Simulation summary

Calculations on Bi2Po2S [R-3m] with r²SCAN+rVV10 yield a volume of 33.0 Å³ per atom.
With r2SCAN, we obtain for AgCuPO4 [Pbca] a volume of 12.1 Å³ per atom. Experimentally, it has a volume of 12.03 Å³/atom (diffraction).
Calculations on Al3Zn5La2 [P-4m2] with r2SCAN yield a volume of 19.9 Å³ per atom.
With r²SCAN+rVV10, we obtain for PdCeTlSe3 [P21/m] a volume of 27.6 Å³ per atom.
With r²SCAN+rVV10, we obtain for Rb4RhSbCl12 [P4/mmm] a volume of 26.9 Å³ per atom.
With r²SCAN+rVV10, we obtain for Cs4SnGe3Br12 [Im-3m] a volume of 34.5 Å³ per atom.
Calculations on MnK2Br2F2 [I4/mmm] with r²SCAN+U yield a volume of 22.3 Å³ per atom.
With r²SCAN+rVV10, we obtain for InICl2 [P-1] a volume of 31.6 Å³ per atom.
Calculations on VZnBi2O6 [Cm] with r²SCAN+U yield a volume of 13.5 Å³ per atom.
With r2SCAN, we obtain for Ti5Si2Bi2 [Cmce] a volume of 18.3 Å³ per atom.
Calculations on CuLiCsBr4 [P-1] with r²SCAN+rVV10 yield a volume of 29.8 Å³ per atom.
With r²SCAN+rVV10, we obtain for Nb3SeBr4Cl3 [P3m1] a volume of 24.6 Å³ per atom.
Calculations on NiI3 [C2/m] with r²SCAN+U+rVV10 yield a volume of 31.7 Å³ per atom.
With r2SCAN, we obtain for InZn2Au2Ba [P-3m1] a volume of 23.0 Å³ per atom.
Calculations on Mg2MnN3 [Cmc21] with r2SCAN yield a volume of 11.7 Å³ per atom.
Calculations on Au2PdCa8 [C2/m] with r2SCAN yield a volume of 34.4 Å³ per atom.